At the DFT-r2SCAN level, monoclinic ordered In$_{0.75}$Al$_{0.25}$N (C2/m) shows a V/N of 11.6 A^3/atom. At the PET-OMat-S (machine-learned potential) level, TiMo (C2/m) shows a V/N of 16.2 A^3/atom. At the DFT-PBE level, rhombohedral ZrRuN$_2$ (R$\bar{3}$m) (+2% biaxial strain in the (0001) plane, other dimensions held) shows a min. optical phonon freq. at Γ (imag. as negative) of 90.34 cm-1. At the DFT-PBEsol level, a 2D sheet of NbW$_3$S$_8$ (+2.4% uniaxial strain along a shortest lattice vector, other dimensions held) shows an E$_{vac}$ − E$_F$ of 5.83 eV. According to DFT-PBE, LaMnP (P63/mmc) has a V/N of 20.7 A^3/atom. At the DFT-r2SCAN level, rhombohedral MoSn$_3$S$_7$Te (R3m) shows a DOS within ~0.4 eV of E$_F$ of 0.467 states/eV per atom. At the SevenNet-0+D3(BJ) (machine-learned potential) level, triclinic Bi$_3$TaO$_7$ (P$\bar{1}$) shows a compression modulus of 100 GPa. According to DFT (LDA), tetragonal ordered Sn$_{0.0625}$Ge$_{0.0625}$Si$_{0.875}$ (P$\bar{4}$m2) has a V/N of 20.4 A^3/atom. According to HSE06@PBE, monoclinic disodium carbonate (C2/m) (+3% uniaxial strain along [001]) has a calculated E$_g$ of 5.76 eV. At the DFT-PBEsol level, rhombohedral GaAlO$_3$ (R3c) (at 5 GPa) shows an a-axis length of 4.857 Å, a c of 13.09 Å, a mass per unit volume of 5.391 g/cm³, a nearest-neighbor distance averaged over all atoms of 1.871 Å, a minimum first-shell distance around Ga of 1.903 Å and a longest Ga–neighbour distance in the first coordination sphere of 2.078 Å. According to DFT-PBEsol, Al2GaInSb4 (Amm2) has a min. optical phonon freq. at Γ (imag. as negative) of 30.89 cm-1. According to DFT-PBEsol, orthorhombic ordered Ge$_{0.5}$Si$_{0.5}$O$_2$ (C222$_1$) (+2% biaxial strain in the (001) plane) has a longest Ge–neighbour distance in the first coordination sphere of 1.745 Å and a lattice strain perpendicular to the (001) planes of -0.171 %. According to GFN1-xTB (tight binding), platinum has a C11 of 198.7 GPa, a C12 of 188.9 GPa and a C44 of -15.37 GPa. Experiment gives it a C11 of 347 GPa (fcc), a C12 of 250.7 GPa (fcc, 298 K) and a C44 of 76.5 GPa (fcc). According to r²SCAN+rVV10, rhombohedral VNbCB (R3m) (+2% uniaxial strain along [0001]) has a DOS within ~0.2 eV of E$_F$ of 0.464 states/eV per atom, a Fermi-surface average of v$_F$ of 3.888 10⁵ m/s, a strain energy of 4.793 meV per atom and a uniaxial stress (+ tensile, − compressive) of 7.482 GPa. At the DFT-PBE level, TaAl (P4/mmm) shows a Fermi-surface average of v$_F$ of 5.486 10⁵ m/s. At the DFT-PBE level, Cu2InGaSe4 (I-42m) (+1.5% uniaxial strain along [001]) shows a strain energy of 0.687 meV per atom and a uniaxial stress (+ tensile, − compressive) of 0.644 GPa. According to DFT-r2SCAN, trigonal GaAl$_5$Sb$_3$As$_3$ (P3m1) has an E$_{form}$ of -0.37 eV per atom. At the DFT-PBE level, tetragonal GeAl$_2$HfO$_6$ (P4/mmm) shows a min. optical phonon freq. at Γ (imag. as negative) of -236.4 cm-1, an average high-frequency dielectric constant of 6.946, a long-wavelength index of refraction (isotropic average) of 2.636 and a n$_e$ − n$_o$ of -0.151. At the DFT-r2SCAN level, monoclinic Sn$_2$Pb$_3$Si$_3$ (Cm) shows a mass per unit volume of 6.307 g/cm³, a nearest-neighbor distance averaged over all atoms of 2.604 Å, an a-axis length of 15.00 Å, a b-axis lattice constant of 4.366 Å, a c of 7.688 Å and a lattice angle β of the conventional cell of 99.43 degrees. At the DFT-PBE level, monoclinic ordered Ge$_{0.1875}$Si$_{0.8125}$ (Pm) (+1.5% biaxial strain in the (001) plane) (remark: doubtful) shows an electron effective mass of 0.28 m_0. At the revPBE level, Ni2AlFe (P4/mmm) (-1.5% uniaxial strain along [001]) shows a total magnetic moment per atom of 0.86 μB/atom. According to HSE06@PBE, rhombohedral digallium trisulfide (R$\bar{3}$c) has a calculated E$_g$ of 1.51 eV. As measured, Ga2S3 (Cc) has a band gap of 2.8 eV. At the HSE06@PBE level, tetragonal BaCdAsF (P4/nmm) shows a calculated E$_g$ of 1.64 eV. According to PET-OMat-S+D3(BJ) (machine-learned potential), W4Se7Te (Cm) has a V/N of 20.6 A^3/atom. According to PET-MAD-S 1.6+D3(BJ) (machine-learned potential), monoclinic GaAuS$_3$ (C2/c) has a min. optical phonon freq. at Γ (imag. as negative) of -72.31 cm-1. According to WC, rhombohedral SrPbCl$_4$ (R$\bar{3}$m) (+4.5% uniaxial strain along [11-20], other dimensions held) has a calculated E$_g$ of 3.95 eV. According to DFT-PBEsol, ThCr2Si2-type LaIr$_2$Si$_2$ has a V/N of 17.3 A^3/atom. Experimentally, it has a volume of 17.18 Å³/atom (diffraction). At the r²SCAN+rVV10 level, rhombohedral Li$_2$VBiO$_6$ (R3) (on the lattice of Li2NbBiO6) shows a m$_h$* (harmonic average over directions) of 2.321 m_0. According to DFT-PBE, rhombohedral ordered Zr$_{0.25}$Ti$_{0.75}$N (R$\bar{3}$m) (-1.5% biaxial strain in the (0001) plane) has an a-axis length of 3.023 Å, a c of 30.41 Å, a mass per unit volume of 6.021 g/cm³, a nearest-neighbor distance averaged over all atoms of 2.138 Å, a minimum first-shell distance around Ti of 2.115 Å and a longest Ti–neighbour distance in the first coordination sphere of 2.133 Å. At the WC level, HfTa2NbN4 (Cmmm) (at 6 GPa) shows a DOS within ~0.2 eV of E$_F$ of 0.378 states/eV per atom. At the PBE+D3(BJ) level, hexagonal ordered W$_{0.5}$Mo$_{0.5}$Se$_2$ (P$\bar{6}$m2) (-2.25% uniaxial strain along [0001], other dimensions held) shows a static k value of 14.7. At the DFT-PBE level, LuScTa2O8 (P2) (+1.5% uniaxial strain along [001]) shows a longest Lu–neighbour distance in the first coordination sphere of 2.292 Å and a ⟨ε$_⊥$⟩ of -0.458 %.